Computed values

Zr2NbSi2 (space group P4/mbm), (100) surface, 10.3 Å film / HSE06 / calculated energy band gap: 0.00 eV
ordered LiBr0.5I0.5 (010) surface (space group Cm), t_film = 4.3 Å / GW (G0W0@PBE) (remark: doubtful) / calculated energy band gap: 8.01 eV
ordered SrS0.8Se0.2 (100) surface (space group C2/m), t_film = 18.4 Å / HSE06 / calculated energy band gap: 1.64 eV
CuAg3Cd2Ge2S2Te6 (space group P1) / HSE06 / calculated energy band gap: 0.71 eV
Y6As5Bi (010) surface (space group C2/m), t_film = 6.2 Å / HSE06 / calculated energy band gap: 0.00 eV
HfPd6Zn5 (space group Cmmm) / r2SCAN / calculated energy band gap: 0.00 eV
B5P2AsSb2 (100) surface (space group C2), t_film = 15.3 Å / HISS / calculated energy band gap: 1.02 eV
Nb6SnPb (space group Pm-3) / r2SCAN+rVV10 / calculated energy band gap: 0.00 eV
Ni5As2 (010) surface (space group Ibam), t_film = 11.2 Å / HSE06 / calculated energy band gap: 0.00 eV
TiTa2NbC4 (110) surface (space group P4mm), t_film = 4.4 Å / PBEsol+DMFT / calculated energy band gap: 0.00 eV
K2TeI4 (space group I4/mmm) / PBEsol / calculated energy band gap: 1.35 eV
hexagonal LiO (space group P6_3/mmc) / GW (G0W0@r2SCAN) / calculated energy band gap: 5.83 eV; vs experiment: optical gap 3.0 eV (powder, 295 K, UV/Vis diffuse reflectance)
scheelite-type CaMoO4 (space group I4_1/a) / mBJ / calculated energy band gap: 4.26 eV; vs experiment: band gap 3.87 eV (powder, optical band gap)
CrMo5Ge2 (space group P-4m2) / OFR2 / calculated energy band gap: 0.00 eV
Y2Pt2Sn (space group P4/mbm) / r2SCAN+SOC / calculated energy band gap: 0.00 eV
LaCu2P2 (101) surface (space group I4/mmm), t_film = 11.0 Å / HISS / calculated energy band gap: 0.00 eV
Ta2Mo3 (001) surface (space group P4/mmm), t_film = 8.0 Å / HSE06 / calculated energy band gap: 0.00 eV
RbLiO (space group Pnma), (100) surface, 9.7 Å film / PBEsol / calculated energy band gap: 1.16 eV
In2GaNSb2 (11-20) surface (space group P3m1), t_film = 10.3 Å / HSE06 / calculated energy band gap: 0.17 eV
ScFe4Si2 (001) surface (space group P4_2/mnm), t_film = 5.6 Å / HSE06 / calculated energy band gap: 0.00 eV
stannite Cu2FeSnS4 (100) surface, t_film = 13.5 Å / PBEsol+DMFT (remark: not the ground state) / calculated energy band gap: 0.00 eV; vs experiment: bulk Cu2FeSnS4 (tetragonal stannite, I-42m): band gap 1.39 eV (powder, UV-Vis-NIR absorption)
Pd2AgGa, (110)-cut slab, ≈8 Å thick, Ag → Cu substitution at the outermost Ag sites / HSE06 / calculated energy band gap: 0.00 eV
Y6Ga2Al (10-10) surface (space group P-62m), t_film = 20.2 Å / HSE12s / calculated energy band gap: 0.00 eV
IrAsTe (100) surface (space group Pmn2_1), t_film = 13.8 Å / TM / calculated energy band gap: 0.00 eV
Ba4SrCaO6 (space group C2/m) / WC / calculated energy band gap: 2.03 eV
Ni2CuAl4 (10-11) surface (space group R-3m), t_film = 10.4 Å / HSE06 / calculated energy band gap: 0.00 eV
Hf5C4N (space group C2/m), (100) surface, 14.1 Å film / HSE06 / calculated energy band gap: 0.00 eV
HfMo2Ti2S5Se5 (space group Cm) / HSE06 / calculated energy band gap: 0.00 eV
NiCuSn6 (11-20) surface (space group R-3), t_film = 9.3 Å / PBEsol / calculated energy band gap: 0.00 eV
ordered In0.5Al0.5Se (010) surface (space group C2/c), t_film = 12.1 Å / HISS / calculated energy band gap: 0.98 eV
HfPdAgIn (space group F-43m) / HSE06 / calculated energy band gap: 0.00 eV
RhPd2In6 (10-10) surface (space group P-3m1), t_film = 7.8 Å / PBEsol / calculated energy band gap: 0.00 eV